Computed values

| formula | symmetry | case | measured | method | remark | result |
|---|---|---|---|---|---|---|
| Bi2Se3 | P-1 | neutral Bi vacancy (site 2 of 2), 30-atom cell, Bi-rich | - | DFT (LDA) | doubtful: it includes the strain energy of another functional's geometry | formation enthalpy 4.1 eV |
| In2Ag2Ca | Fmmm | substitutional gallium on the indium site (5-fold site), 1/12 substitution | - | DFT (PBEsol) | - | cell parameter a 6.125 angstrom; b-axis lattice constant 6.098 angstrom; lattice constant c 24.59 angstrom; average bond length at the dopant site (5 nearest neighbors) 2.606 angstrom; relative change in volume per atom -1.145 % |
| Sb4Te3 | C2/m | I substituting for Te (site 2 of 3), 1 in 18 | - | HSE06+D3(BJ) | doubtful: it includes the strain energy of another functional's geometry | energy of substitution 0.0 eV |
| PbSnNi4Yb2 | P4/mmm | - | - | DFT (r2SCAN) | doubtful | volume per atom 17 Å³/atom |
| RuO2 | Pa-3 | Sr substituting for Ru, 1 in 8 | - | DFT (r2SCAN) | - | cell parameter a 4.950 angstrom; average bond length at the dopant site (6 nearest neighbors) 2.356 angstrom; relative change in volume per atom 7.027 % |
| HfLi2TeO6 | R3 | - | band gap 3.98 eV (powder) | hybrid DFT (HSE06) | - | calculated max. energy gap near E_F 5.223 eV; calculated E_LUMO − E_HOMO 5.223 eV |
| Ga2V2Nb | P4/mbm | - | - | TPSS | - | density of states within about 0.4 eV of the Fermi energy 0.603 states/eV per atom |
| Co4TaYB4 | P4/mmm | - | - | mBEEF | - | density of states within about 0.4 eV of the Fermi energy 0.462 states/eV per atom |
| Ti3Si | Cmcm | substitutional arsenic on the silicon site, 1/8 substitution | - | hybrid DFT (HSE06) | doubtful: the cells may differ in a second way, such as a distortion that only some of them made, so their differences needn't come from the stated change | density of states within about 0.4 eV of the Fermi energy 0.503 states/eV per atom |
| ordered Cd0.25Zn0.75S | R3m | (11-20)-oriented surface, 3.9 Å thick film | - | hybrid DFT (HSE06) | - | specific surface energy 0.3 J m-2 |
| Hf4Zr3C2N5 | I4mm | P substituting for N (site 5 of 5), 10% P | - | BEEF-vdW | - | density of states within about 0.4 eV of the Fermi energy 0.284 states/eV per atom |
| NiIr3Si2 | P-4m2 | neutral nickel vacancy, supercell of 24 atoms | - | DFT (r2SCAN) | - | mean outward displacement of first-shell atoms from the defect site -0.009 angstrom; maximum change in position of a host atom 0.009 angstrom |